BiBaTlTeO6 (P4/nmm) by DFT (r2SCAN) => shear modulus 23 GPa, Young's modulus 65 GPa
Al2ZnO4 spinel (Fd-3m) by DFT (r2SCAN) => shear modulus 110 GPa, Young's modulus 281 GPa; vs experimental value: shear modulus 95.1 GPa (gahnite, Voigt-Reuss-Hill average, Brillouin scattering), Young's modulus 282 GPa (polycrystal)
Ni6MoNb (P-6m2) by DFT (r2SCAN) => shear modulus 97 GPa, Young's modulus 257 GPa
PdBaTe2 (Cmcm) by DFT (r2SCAN) => shear modulus 14 GPa, Young's modulus 36 GPa
Zr3SiN (Cmcm) by DFT (r2SCAN) => shear modulus 103 GPa, Young's modulus 258 GPa
V3NbO10 (Pmn21) by DFT (r2SCAN) => shear modulus 27 GPa, Young's modulus 66 GPa
Ag3Pt2F (P-3m1) by DFT (r2SCAN) => shear modulus 43 GPa, Young's modulus 118 GPa
InGe4SbTe6 (P-3m1) by r2SCAN+rVV10 => shear modulus 30 GPa, Young's modulus 73 GPa
Sn16MoGe15Si31As (P1) by DFT (r2SCAN) => shear modulus 46 GPa, Young's modulus 114 GPa
Ta2HfC2 (R-3m) by DFT-PBEsol => shear modulus 168 GPa, Young's modulus 415 GPa
Sc6C3N10 (C2/m) by DFT (r2SCAN) => shear modulus 45 GPa, Young's modulus 122 GPa
TaNbS (P4/nmm) by DFT (r2SCAN) => shear modulus 61 GPa, Young's modulus 148 GPa
GdNi3 (P63/mmc) by DFT (r2SCAN) => shear modulus 58 GPa, Young's modulus 152 GPa
AgTmSe2 (P-421m) by DFT (r2SCAN) => shear modulus 31 GPa, Young's modulus 79 GPa
Ba5PtAuAl18 (P4/nmm) by DFT (r2SCAN) => shear modulus 37 GPa, Young's modulus 92 GPa
B2S2O9 (C2) by r2SCAN+rVV10 => shear modulus 42 GPa, Young's modulus 94 GPa